Simulation summary

IrCo<sub>3</sub> (Cmmm) / DFT-PBE / formation energy 0.04 eV/atom
WMo5N6 (C2/m) / DFT (LDA) / density of states within about 0.4 eV of the Fermi level 0.484 states/eV per atom
bismuth selenochloride (BiSeCl) (Pnma), constrained to the BiSCl lattice / PBE+D3(BJ) / mean distance to the nearest neighbour 2.812 Å / mean distance from the Se site to its 3 nearest neighbours 2.781 Å
Ga<sub>2</sub>Al<sub>4</sub>N<sub>3</sub>Sb<sub>3</sub> (P3m1) / rVV10 / formation energy -0.35 eV/atom
RuCoNi<sub>2</sub> (P-6m2) / DFT-PBEsol / volume 11.3 Å³/atom
LuInGa<sub>2</sub>O<sub>6</sub> (R3) / LDA (VWN) (remark: doubtful) / hole mass (harmonic mean over directions) 2.512 m_e
4H-SiC (P63mc), started as P63mc / WC / theoretical band gap 2.14 eV; vs observed: band gap = 3.26 eV (4H polytype)
gallium selenide (GaSe), two-dimensional crystal, uniaxially strained by +1% along a shortest lattice vector / DFT (r2SCAN) / electron affinity 3.66 eV
cadmium metastannate (CdSnO<sub>3</sub>) (C2/m), biaxially strained by +2% in the (010) plane / DFT (LDA) / energy relative to the unstrained cell 6.939 meV/atom / mean in-plane stress, positive in tension 4.076 GPa
RuCo2Ni (P-6m2) / PET-OMat-S (machine-learned potential) / shear modulus (Hill average) 100.9 GPa / Young's modulus (Hill average) 258.4 GPa / elastic constant C11 347.0 GPa / elastic constant C12 135.7 GPa / elastic constant C13 114.4 GPa / elastic constant C33 340.1 GPa
SrZrCu4Si4 (P4mm) / DFT (LDA) / density of states within about 0.2 eV of the Fermi level 0.294 states/eV per atom
BaNCOCl (P2<sub>1</sub>/m) / SevenNet-l3i5 (machine-learned potential) / lowest optical phonon at the zone centre (negative if imaginary) 49.97 cm⁻¹
Pb<sub>7</sub>S<sub>2</sub>Se<sub>5</sub> (C2/m) / PET-MAD-S 1.6 (machine-learned potential) / bulk modulus 50 GPa
CuAu-type InGaP<sub>2</sub>, biaxially strained by -1.5% in the (001) plane / GFN1-xTB (tight binding) / volume 23.7 Å³/atom
WCo<sub>2</sub>Ni<sub>2</sub>Si<sub>7</sub> (R3m), biaxially strained by +1% in the (0001) plane / DFT-PBEsol / density of states within about 0.4 eV of the Fermi level 0.348 states/eV per atom / energy relative to the unstrained cell 2.732 meV/atom / mean in-plane stress, positive in tension 3.134 GPa
Sc8InGaAl2N12 (P-1), -4.5% biaxial strain in the (001) plane, other dimensions held / DFT (r2SCAN) (remark: doubtful) / mean electronic relative permittivity 8.348 / long-wavelength refractive index (mean over directions) 2.889
HfNF (F-43m) / DFT-PBE / shear modulus (Hill average) 93.23 GPa / Young's modulus (Hill average) 248.0 GPa / elastic constant C11 478.3 GPa / elastic constant C12 125.5 GPa / elastic constant C44 59.07 GPa
wurtzite gallium phosphide (P6<sub>3</sub>mc) / PBEsol+SOC / theoretical smallest direct gap 1.317 eV; vs observed: GaP (P63mc): band gap = 2.19 eV (nanostructure, film, 10 K, photoluminescence excitation)
In2Al2As3P (P1) / DFT (r2SCAN) / energy relative to the Fmm2 order 0.693 meV/atom
KLiSe (P4/nmm), uniaxial strain ∥ [100]: +1.6%, transverse dimensions constant / DFT-PBEsol / lowest optical phonon at the zone centre (negative if imaginary) 89.81 cm⁻¹ / mean electronic relative permittivity 4.115 / long-wavelength refractive index (mean over directions) 2.029
MgZnO<sub>2</sub> (P3m1) / DFT (r2SCAN) / bulk modulus 137 GPa
Ga<sub>2</sub>PSb (P3m1) / DFT (r2SCAN) / volume 24.4 Å³/atom
Ru4Rh2CoIrAl8 (Cmmm) / SevenNet-l3i5 (machine-learned potential) / volume 13.5 Å³/atom
Sc<sub>3</sub>AlN<sub>4</sub> (P-43m) / hybrid DFT (HSE06) / theoretical band gap 3.76 eV
K<sub>2</sub>Hg<sub>3</sub>Ge<sub>2</sub>Te<sub>8</sub> (C2) / PET-OMat-S (machine-learned potential) (remark: without LO-TO splitting) / highest zone-center phonon frequency 224 cm-1
SrCaTi2O6 (P4mm), +3.6% biaxial strain in the (001) plane, other dimensions held / DFT (LDA) / hole mass (harmonic mean over directions) 1.474 m_e
Bi<sub>2</sub>RuFeO<sub>6</sub> (R3), biaxially strained by -1.2% in the (0001) plane / DFT-PBE (remark: not the ground state) / strain normal to the (0001) plane 1.855 %
Al<sub>2</sub>PSb (R3m), (0001) in-plane biaxial strain of +1.6%, no out-of-plane cell relaxation / DFT-PBEsol / lowest optical phonon at the zone centre (negative if imaginary) 72.39 cm⁻¹
Y<sub>2</sub>MoN<sub>2</sub>O<sub>2</sub> (P-6m2), pressure: 2.5 GPa / DFT-PBE (remark: doubtful) / spin polarisation near the Fermi level -33.46 %
Tl2ZnTiS4 (C2/m) / DFT-PBE / volume 22.3 Å³/atom
Sr<sub>2</sub>ZrTiO<sub>6</sub> (P4mm) / DFT-PBEsol / static dielectric constant 60.9
Ru4GeSi3 (R3), -1.5% biaxial strain in the (0001) plane / PET-OMat-S (machine-learned potential) / energy relative to the unstrained cell 7.352 meV/atom / mean in-plane stress, positive in tension -5.908 GPa